{"formula": "PtIrCaB2", "sg": "F222, no. 22", "xc": "r2SCAN", "volume [Å³ per atom]": 14.9}
{"formula": "CoFeSi", "sg": "Pnma, no. 62", "xc": "r2SCAN", "volume [Å³ per atom]": 11.4}
{"formula": "Ba2CuTcO5", "sg": "Pmmm", "xc": "r2SCAN", "volume [Å³ per atom]": 14.1}
{"formula": "PdCuBa2O4", "sg": "C2/m, no. 12", "xc": "r2SCAN", "volume [Å³ per atom]": 16.8}
{"formula": "CsCu2I3", "sg": "I-4", "xc": "r²SCAN+rVV10", "volume [Å³ per atom]": 36.3, "expt.": "CsCu2I3 (Cmcm): volume 35.30 Å³/atom (diffraction)"}
{"formula": "KN3", "sg": "C2/m", "xc": "r²SCAN+rVV10", "volume [Å³ per atom]": 15.9, "expt.": "KN3 (I4/mcm): volume 16.62 Å³/atom (diffraction)"}
{"formula": "MnBa4O5", "sg": "Immm, no. 71", "xc": "r²SCAN+U", "volume [Å³ per atom]": 18.9}
{"formula": "RuTiMn2O6", "sg": "R-3, no. 148", "xc": "r²SCAN+U", "volume [Å³ per atom]": 10.9}
{"formula": "Os2CeB2", "sg": "Fddd, no. 70", "xc": "PBE", "volume [Å³ per atom]": 15.0}
{"formula": "V2As", "sg": "Pmmn, no. 59", "xc": "PBEsol", "volume [Å³ per atom]": 13.5}
{"formula": "VOCl2 (vanadium oxydichloride)", "sg": "C2/c, no. 15", "xc": "r²SCAN+rVV10", "volume [Å³ per atom]": 18.6}
{"formula": "Ni8MgLaB2", "sg": "P6/mmm, no. 191", "xc": "r2SCAN", "volume [Å³ per atom]": 12.1}
{"formula": "Ni7O8", "sg": "P4/mmm, no. 123", "xc": "r²SCAN+U", "volume [Å³ per atom]": 9.4}
{"formula": "Zn13Ni4Ca2", "sg": "R3m, no. 160", "xc": "r2SCAN", "volume [Å³ per atom]": 14.8}
{"formula": "PdTa", "sg": "P4/nmm, no. 129", "xc": "PBE", "volume [Å³ per atom]": 16.7}
{"formula": "Fe3Cl8", "sg": "P-3, no. 147", "xc": "r²SCAN+U+rVV10", "volume [Å³ per atom]": 26.5}
{"formula": "Pt2TiMgAs2", "sg": "I-42d, no. 122", "xc": "r2SCAN", "volume [Å³ per atom]": 18.1}
{"formula": "AgTlTe2", "sg": "I-4m2, no. 119", "xc": "PBE", "volume [Å³ per atom]": 33.6, "expt.": "volume 29.23 Å³/atom (diffraction)"}
{"formula": "BeSiN2 (beryllium silicon nitride)", "sg": "P2/m, no. 10", "xc": "PBE", "volume [Å³ per atom]": 7.7, "expt.": "BeSiN2 (Pna21): volume 8.36 Å³/atom (diffraction)"}
{"formula": "YLaCl6", "sg": "P-1, no. 2", "xc": "r2SCAN", "volume [Å³ per atom]": 25.7}
{"formula": "CO2Br2", "sg": "P21/c, no. 14", "xc": "r²SCAN+rVV10", "volume [Å³ per atom]": 22.3}
{"formula": "Be2KCsO3", "sg": "C2/m, no. 12", "xc": "r²SCAN+rVV10", "volume [Å³ per atom]": 16.4}
{"formula": "Gd3NaN2F4", "sg": "C2/m, no. 12", "xc": "PBE", "volume [Å³ per atom]": 14.8}
{"formula": "SnCo2Sc3", "sg": "P-4m2, no. 115", "xc": "r2SCAN", "volume [Å³ per atom]": 19.2}
{"formula": "natisite-type lithium titanium silicate", "xc": "PBE", "volume [Å³ per atom]": 10.4}
{"formula": "ZnBeCu2", "sg": "P4/mmm, no. 123", "xc": "r2SCAN", "volume [Å³ per atom]": 11.0}
{"formula": "Ba2TaCu3P4", "sg": "P42/nnm", "xc": "r2SCAN", "volume [Å³ per atom]": 20.6}
{"formula": "Ba2AcNbO6", "sg": "Imm2", "xc": "r2SCAN", "volume [Å³ per atom]": 17.3}
{"formula": "GaMnLu", "sg": "P4/nmm, no. 129", "xc": "r2SCAN", "volume [Å³ per atom]": 19.4}
{"formula": "Li3BiO4", "sg": "P2/c", "xc": "PBE", "volume [Å³ per atom]": 10.6}
{"formula": "HfSr2GeO6", "sg": "P63/mmc, no. 194", "xc": "r²SCAN+rVV10", "volume [Å³ per atom]": 12.8}
{"formula": "Mg3BaSiN4", "sg": "P-1, no. 2", "xc": "r2SCAN", "volume [Å³ per atom]": 13.4}